Formula; Space group; Case; Theory; Remark; Result; measured
CoMn; Pm-3m; -; HSE06; doubtful; formation energy -0.03 eV/atom; -
chalcostibite copper antimony disulfide; -; -1.2% biaxial strain parallel to (100); PBEsol; without LO-TO splitting; highest zone-center phonon frequency 353 cm-1; CuSbS2 (chalcostibite, Pnma): highest zone-centre phonon 335 cm⁻¹ (film, Raman)
BaAuZnGa2; I-4m2; -; r²SCAN+SOC; -; volume 22.4 Å³/atom; -
Sc2In2YN5; C2/m; -; PBEsol; -; "hole mass (harmonic mean over directions) 0.643 m_e; shear modulus (Hill average) 109.0 GPa; Young's modulus (Hill average) 273.3 GPa; Poisson's ratio (Hill average) 0.254; longitudinal speed of sound in a polycrystal 7.166 km/s"; -
Ba2ZrSnO6; Fm-3m; -; HSE06; -; volume 14.3 Å³/atom; -
Co2Ni3Ag; P4/mmm; +1.5% biaxial strain parallel to (001); PBEsol; without LO-TO splitting; highest zone-center phonon frequency 275 cm-1; -
Mo3W2Ru; P4/mmm; -; SOGGA11; -; density of states within about 0.2 eV of the Fermi level 0.984 states/eV per atom; -
Zn4SeTe3; R-3m; -; r2SCAN; without LO-TO splitting; highest zone-center phonon frequency 154 cm-1; -
ZrGa2; P6/mmm; +4.5% shear, axes [0001] and [11-20]; r²SCAN+SOC; doubtful; mean Fermi velocity 4.624 10⁵ m/s; -
SnSi5; I-4m2; -; BEEF-vdW; -; calculated band gap 0.45 eV; -
CsRbLi2Zn2O4; C222; -2% uniaxial deformation along [001]; r²SCAN+D3(BJ)-ATM; -; "lowest optical phonon at the zone centre (negative if imaginary) 53.08 cm⁻¹; mean electronic relative permittivity 3.422; long-wavelength refractive index (mean over directions) 1.850"; -
gallium vanadate (GaVO4); P2/c; -; r2SCAN; -; mean electron effective mass 1.58 m_e; -